Simulation summary

DFT-PBE gives manganese(II) titanate-I a volume of 10.9 Å³ per atom. In the lab, it shows a volume of 10.89 Å³/atom (diffraction). revPBE predicts that cobalt nickel silicide (Co₃NiSi₈) (R-3m) has a computed band gap of 0.00 eV. RPBE predicts that La₂CdGa intermetallic (Amm2) has a density of states within about 0.2 eV of the Fermi level of 1.120 states/eV per atom and a mean Fermi velocity of 2.300 10⁵ m/s. DFT-PBEsol predicts that lanthanum lutetium sulfide (LaLuS₃) (C2/m) has a computed band gap of 1.71 eV.